[DFT-PBE] Mn2LiAgO4 (Pmm2, orthorhombic): calculated band gap = 0.00 eV
[DFT (r2SCAN)] Al6TeSe3S2, nanosheet: calculated band gap = 2.28 eV
[DFT-PBEsol] HfZrGeN (R3m, rhombohedral), constrained to the ZrHfSiN lattice: calculated band gap = 0.00 eV
[DFT-PBEsol] AlInS3 (R3c, rhombohedral): calculated band gap = 1.59 eV
[hybrid DFT (HSE06)] SnNF (F-43m, cubic): calculated band gap = 1.30 eV
[GW (G0W0@PBE)] LaOI (P4/nmm, tetragonal): calculated band gap = 5.42 eV [experiment: optical gap = 4.82 eV (powder, diffuse reflectance edge)]
[DFT (LDA)] Sc2SnTe4 (I-4m2, tetragonal): calculated band gap = 0.20 eV
[GW (G0W0@PBE)] CsCl (P6_3/mmc, hexagonal): calculated band gap = 7.24 eV [experiment: CsCl (Pm-3m): band gap = 8.3 eV]
[DFT-PBEsol] AuSiAs (F-43m): calculated band gap = 0.00 eV
[DFT (LDA)] Cd4SnS3Te2 (I4mm), on the lattice of Pb4SnS3Te2: calculated band gap = 0.00 eV
[HSE06@PBE] BiKGe2P4 (I-4, tetragonal): calculated band gap = 0.59 eV
[GLLB-SC] MoWS4, nanosheet, in-plane strain: +0.75%, biaxial: calculated band gap = 2.37 eV
[PBE0@PBE] Zr2HfBa3O9 (Cmmm, orthorhombic): calculated band gap = 5.84 eV
[DFT-PBEsol] V2La2O9 (C2/m, monoclinic) (remark: doubtful: the gap is so narrow that the bands may be crossed or inverted): calculated band gap = 0.02 eV
[DFT (r2SCAN)] Cu2NF (P-4m2, tetragonal), biaxial ε_∥ = -2.4%, (001) plane: calculated band gap = 0.00 eV
[DFT-PBE] alpha-TeVO4 (P2_1/c, monoclinic), uniaxially strained by +3% along [100]: calculated band gap = 0.39 eV
[rSCAN] BSb (P63/mmc): calculated band gap = 0.00 eV
[PBEsol+D3] GeSi5N8 (Pm, monoclinic): calculated band gap = 4.01 eV
[DFT-PBEsol] Ag (R-3m, rhombohedral), uniaxially strained by +3% along [1-100], zero transverse strain: calculated band gap = 0.00 eV [experiment: unstrained Ag (phase not stated): band gap = 0 eV (a metal, no gap)]
[HSEsol] Sn2LaKO6 (Fm-3m, cubic): calculated band gap = 2.66 eV
[DFT (r2SCAN)] Ti2LaRbO6 (P4/mmm, tetragonal): calculated band gap = 2.20 eV
[HSE06@PBE] AlB2N3 (P6_3mc, hexagonal), biaxial ε_∥ = -0.5%, (0001) plane: calculated band gap = 5.05 eV
[DFT (LDA)] Hg2TeS (R-3m, rhombohedral): calculated band gap = 0.00 eV
[HSE06@PBE] GaInN2 (P3m1, trigonal): calculated band gap = 1.47 eV [experiment: In0.5Ga0.5N (alloy, wurtzite, P63mc): band gap = 1.75 eV (film, 295 K, optical absorption)]